r2SCAN gives a neutral Ru vacancy defect (Vac_Ru) in WRuCo2 (P4/mmm) (32-site supercell) a near-Fermi-level density of states (DOS, window half-width ≈ 0.4 eV) of 0.779 states/eV per atom.
r2SCAN gives a substitutional Co impurity at the Fe site (Co_Fe) in LaFeSn3 (I4mm) (1 out of 5) a lattice parameter a of 4.689 angstrom, a c-axis lattice parameter of 10.87 angstrom, an average distance from the dopant site to its 5 nearest neighbors of 2.486 angstrom and a change in cell volume per atom of -0.240 %.
HSE06 gives the Sc2Se3 (010) surface (Fddd) (thickness t = 5.4 Å) an E_vac − E_VBM of 6.08 eV.
PBEsol+DMFT predicts that a substitutional vanadium impurity at the Si site in 3C-SiC (1 out of 27) has a maximum dynamically screened moment of a d shell in the paramagnetic state of 0.980 μB and a maximum instantaneous local moment of a d shell of 1.804 μB.
HSE06 predicts that the Sc4Pd2NiZn (11-20) surface (R-3m) (thickness t = 4.6 Å) has a calculated Eg of 0.00 eV.
LDA gives a substitutional Co impurity at the Fe site (Co_Fe) in LiSr2Fe2N3 (C2/c) (1 out of 8) a calculated energy gap between occupied and unoccupied states of 0.000 eV.
LDA gives the Y2PdGe (100) surface (P21/m) (thickness t = 10.8 Å) (remark: doubtful: it includes the strain energy of another functional's geometry) a surface energy of 1.04 J/m^2.
PBEsol predicts that a neutral Zn-on-As antisite in Pt5ZnAs (P4/mmm) (28-atom cell) has a near-Fermi-level density of states (DOS, window half-width ≈ 0.4 eV) of 0.641 states/eV per atom.
PBEsol predicts that Hf substituting for Y in YAG (Y3Al5O12) (Ia-3d) (1 in 12) (remark: doubtful: two programs disagree under PBEsol) has an energy of substitution of 2.53 eV.
PBEsol gives Co2PtNi3Al6 (P2/m) a formation energy per atom of -0.68 eV atom⁻¹.
r2SCAN gives Ir2SbAsTe2 (P21) a V/N of 21.2 A^3/atom.
PET-OMat-S (machine-learned potential) gives a substitutional Mo impurity at the Mn site (Mo_Mn) in Mn2Ni5Si (Pbam) (1 out of 8) an energy of substitution of 0.94 eV.
PBE0@PBE predicts that YLuTa2O8 (C2) has a calculated max. energy gap near EF of 6.718 eV and a calculated energy gap between occupied and unoccupied states of 6.718 eV.
r2SCAN predicts that a neutral H interstitial (H_i) in La6SiP2Se3 (C2/m) (36-site supercell, all Δμ = 0 relative to the elemental phases) has a defect formation enthalpy ΔHf of -0.05 eV.
HSE06+D3(BJ) gives β-InSe a calculated max. energy gap near EF of 1.251 eV and a calculated energy gap between occupied and unoccupied states of 1.251 eV. In the lab, InSe (P63/mmc) shows a band gap of 1.34 eV (12 K, photoluminescence).
AM05 predicts that a neutral As vacancy defect (Vac_As) (site 3 of 4) in ordered GaAs0.625Sb0.375 (Pmm2) (32-site supercell, all Δμ = 0 relative to the elemental phases) (remark: doubtful: it includes the strain energy of another functional's geometry) has a defect formation enthalpy ΔHf of 3.19 eV.
HSE06 predicts that BeO (P42/mnm) has a median optical excitation energy of 16.44 eV.
PBEsol gives the LaPt2B2C (100) surface (I4/mmm) (thickness t = 7.7 Å) an E_vac − EF of 4.14 eV.
WC gives the Cs2SrMnBr6 (10-10) surface (P-3m1) (thickness t = 6.7 Å) a maximum local spin moment of 4.519 μB.
MS-B86bl gives the (110) surface of TiRu2Ni3Al4 (P4mm) (8.4 Å film) an E_vac − EF of 4.53 eV.
r2SCAN predicts that a substitutional As impurity at the Te site (As_Te) (next to 1 Ag, 1 Cu and 2 In) in Ag3CuIn4Te8 (P-4) (1 out of 16) has an energy of substitution of 0.95 eV.
CHGNet 0.3.0 (machine-learned potential) gives the (11-20) surface of NaCu4S4 (P-3m1) (3.8 Å film) a surface energy of 0.23 J/m^2.
HSE06 predicts that Cu3Sn (I4/mmm) has a near-Fermi-level density of states (DOS, window half-width ≈ 0.4 eV) of 0.213 states/eV per atom.
r2SCAN predicts that a substitutional Ir impurity at the Co site (Ir_Co) in FeCoNiAl (F-43m) (1 out of 8) has a near-Fermi-level density of states (DOS, window half-width ≈ 0.4 eV) of 0.645 states/eV per atom, a spin polarization around the Fermi energy of -58.59 %, a total spin magnetic moment of the cell of 42.28 μB and a maximum local spin moment of 3.199 μB.